DFT results

Calculations on RbBe2B2O4(BO3) (No. 31) with DFT-r2SCAN yield an electron m* (∥ c) of 0.52 m_0, a m_e*[100] of 0.67 m_0 and an electron effective mass along the b axis of 0.91 m_0.
With DFT-r2SCAN, we obtain for LaScP (No. 139) a bulk modulus B of 71 GPa.
Calculations on Na2SrSn4 (No. 15) with DFT-r2SCAN yield a NN Sn–Sn separation of 2.95 Å, a NN Na–Sn separation of 3.20 Å and a NN Sr–Sn separation of 3.57 Å.
Calculations on CuPt2F12 (No. 2) with r²SCAN+rVV10 yield an elastic modulus c45 of 2.3 GPa, an elastic modulus c46 of -1.4 GPa and an elastic modulus c56 of -5.8 GPa.
Calculations on NbO-type molybdenum mononitride with DFT-r2SCAN yield a shear modulus μ of 208 GPa, an elastic modulus of 516 GPa, a ν of 0.24, a mass density of 7.98 g/cm3, a bulk modulus (K) of 333 GPa and an A_U of 0.57. As measured, MoN (P63mc) has a shear modulus of 190 GPa (ultrasonic sound velocities). As measured, MoN (phase not stated) has a density of 9180 kg/m³. As measured, MoN (δ, hexagonal) has a bulk modulus of 345 GPa.
Calculations on TaV2Sb (No. 40) with DFT-r2SCAN (remark: With all its spins parallel, the crystal lies 0.47 meV per spin above this order in r2SCAN, which is far less than in the model. So its spins don't follow the model, and none of these values can be relied on) yield a Néel temperature T_N of 37 K, a magnetic ordering temperature in the mean-field approximation of 88 K, a Θ_CW of -10 K, a bandwidth of the spin-wave dispersion of 180 meV, a maximum spin-wave velocity of 65 km s⁻¹ and a lowest spin-wave speed c_min of 20 km s⁻¹.
Calculations on NiPt4Zn3 (No. 139) with DFT-r2SCAN yield a logarithmic derivative of the magnetic moment with respect to volume of 1.04 and a bulk modulus (K) of 203 GPa.
Calculations on K4MgBr6 (R-3c) with r²SCAN+rVV10 yield a CBM effective mass of 0.37 m_0.